triclinic Ag23 F8 Li1 S8(001) in P1 / r2SCAN meta-GGA (remark: perhaps lowered by a distortion) / surface formation energy: 0.35 J/m²
rhombohedral B6 Ba2 Mg1 O12 in R3̄ / a hybrid's calculation of manganese's light (HSE06 ΔSCF on r2SCAN+U's structure, scaled to measurement) / luminescence energy of divalent manganese: 2.03 eV
tetragonal Ba1 F4 Sn1 in P4/nmm / r2SCAN+rVV10 / G-modulus: 21 GPa / elastic modulus (E): 53 GPa
alpha-HgS, point defect Li_Hg / r2SCAN+rVV10, against HSE06's band edges / donor level below the CBM: 1.81 eV / defect acceptor level above the valence band edge: 0.41 eV / depth of the deepest CTL from the closest band edge: 0.41 eV
hexagonal Ge6 Mn6 Tb1(101̄1) in P6/mmm / RPBE / work function Φ: 4.37 eV
monoclinic Na6 Se7 Si2 in C2/c / HSE06 hybrid DFT / calculated band gap: 3.26 eV
RaMn23F48 in P1 / r2SCAN+U / total magnetic moment per atom: 0.07 Bohr magnetons per atom
tetragonal Au3 Ca5(105) in I4/mcm / r2SCAN meta-GGA (remark: perhaps lowered by a distortion) / surface formation energy: 0.67 J/m²
monoclinic O5 Sn2 W1 in P2₁/c / HSE06 hybrid DFT / calculated band gap: 2.86 eV
tetragonal Bi1 Ga1 Sn2 in I4̄2d / r2SCAN meta-GGA / elongation ratio of the Wulff shape: 1 / flatness of the minimum-surface-energy crystal shape: 1.041 / area-averaged γ of the equilibrium crystal shape (ECS): 0.48 J/m² / E_f of a 5 nm nanoparticle: 0.169 eV/atom / sphericity of the equilibrium crystal shape: 0.92
Sr16Y7Bi8SnO48 in P-1 / r2SCANh / calculated band gap: 0.00 eV
V36Rh17SiC18 in P-6m2 / r2SCAN meta-GGA / G-modulus: 110 GPa / elastic modulus (E): 290 GPa
hexagonal Mg2 O8 Ti3 in P6₃mc / HSE06 hybrid DFT / mean atomic volume: 10.8 Å3/atom
Sr2Ag2Al in Immm, neutral Sr vacancy / r2SCAN meta-GGA / total magnetic moment change ΔM upon vacancy formation: 0.00 μ_B
hexagonal Al1 C2 Ge1 Mn4 in P6̄m2 / r2SCAN+rVV10 / bulk modulus K: 175 GPa
orthorhombic As1 Ba2 I1 S3 in Pnma / r2SCAN+rVV10 / bulk modulus K: 34 GPa